Calculated properties

Q: What does r²SCAN give for CsKPdC2 (P3m1)?
A: The volume is 27.0 Å³ per atom.

Q: What does PET-OMat-S (machine-learned potential) give for PdZr (P4/nmm)?
A: The formation energy is -0.59 eV per atom.
In the lab, PdZr (Cm) shows a formation enthalpy of -122.6 kJ/mol (high-temperature mixing calorimetry at 1400 K).

Q: What does HSE03 give for CuNiO2 (C2/m) (remark: doubtful: it relaxed to a cell whose proportions differ from the given one's by over 8%)?
A: The volume is 10.4 Å³ per atom.

Task: estimate the r²SCAN result for La3S3Se2TeTl3 (Cm) (shear strain of +1.8% between the [100] and [010] directions).
Answer: calculated smallest direct gap 2.122 eV

Q: What does r2SCAN+D3(BJ) give for HgS3Zn2 (C2) (remark: doubtful: it includes the strain energy of another functional's geometry)?
A: The formation energy is -0.67 eV per atom.

Q: What does r²SCAN give for Ca4IrLa4Ru (I4/mmm) ((001) plane strained biaxially by -0.5%)?
A: The volume is 36.4 Å³ per atom.

Q: What does PBEsol+SOC give for PdNiF6 (R-3)?
A: The largest spin moment on one atom is 1.562 μB and the largest orbital moment on one atom, in size is 0.122 μB.

Task: estimate the LDA result for CsH2KPd (I4mm) (remark: doubtful).
Answer: static dielectric constant 10.7

Task: estimate the SCAN result for AgInPdPt (Pmmm).
Answer: formation energy -0.38 eV per atom

Task: estimate the HSEsol result for Sc6Si2GeSe3 (C2/m).
Answer: density of states within about 0.4 eV of the Fermi level 0.170 states/eV per atom and energy of mixing from Sc2GeSe and Sc2SiSe in the R-3m structure 0.064 meV/atom

Task: estimate the LDA result for MnP-type IrSi (Pnma) (remark: doubtful: it includes the strain energy of another functional's geometry).
Answer: formation energy -0.72 eV per atom
Measurements on it find a formation enthalpy of -134 kJ/mol (298 K).

Task: estimate the GGA-PBEsol result for Ga2Al4P3As3 (Pmm2).
Answer: lowest optical phonon at the zone centre (negative if imaginary) 58.41 cm⁻¹

Task: estimate the LDA result for Hf2NS (P63/mmc) (remark: doubtful: it includes the strain energy of another functional's geometry).
Answer: formation energy -2.03 eV per atom

Q: What does TASK give for orthorhombic caesium lead bromide (uniaxial [010] strain of -0.8%)?
A: The calculated band gap is 4.48 eV.

Q: What does r²SCAN give for LaSe6Y3 (Fdd2)?
A: The volume is 30.4 Å³ per atom.

Q: What does r²SCAN give for ordered Cd0.5Zn0.5Ga3 (P4/mmm)?
A: The formation energy is 0.14 eV per atom.

Task: estimate the GGA-PBEsol result for AsCu3S4 (P-43m) (uniaxial [110] strain of -2%).
Answer: density of states within about 0.2 eV of the Fermi level 0.307 states/eV per atom, energy relative to the unstrained cell 1.832 meV/atom and uniaxial stress, positive in tension -1.662 GPa

Q: What does HSE06 give for MgS6Sr5 (C2/m) (uniaxial [010] strain of +2.4%)?
A: The calculated band gap is 3.48 eV.

Task: estimate the GGA-PBEsol result for Lu2TeSeH2 (P-6m2) (1 + 1 superlattice) (remark: doubtful).
Answer: static dielectric constant 15.7

Q: What does GGA-PBEsol give for AuNSr2 (R-3m) (remark: doubtful: two programs disagree under PBEsol)?
A: The hole mass (harmonic mean over directions) is 2.022 m_e.

Q: What does r2SCAN+SOC give for ordered Sn0.875Ge0.125 (Cm) (at a pressure of 6 GPa)?
A: The density of states within about 0.2 eV of the Fermi level is 0.044 states/eV per atom.

Task: estimate the GGA-PBEsol result for CuSi2Ta (P4/nmm) (lattice parameters set to HfCuSi2 values) (remark: without LO-TO splitting).
Answer: highest zone-center phonon frequency 337 cm⁻¹

Task: estimate the GGA-PBEsol result for Nb2Pd (I4/mcm) ((001) plane strained biaxially by -1.6%).
Answer: lowest optical phonon at the zone centre (negative if imaginary) 87.55 cm⁻¹

Q: What does r2SCAN+D4 give for Ba2F2OSe2Zn2 (I4/mmm) (remark: without LO-TO splitting)?
A: The highest zone-center phonon frequency is 346 cm⁻¹.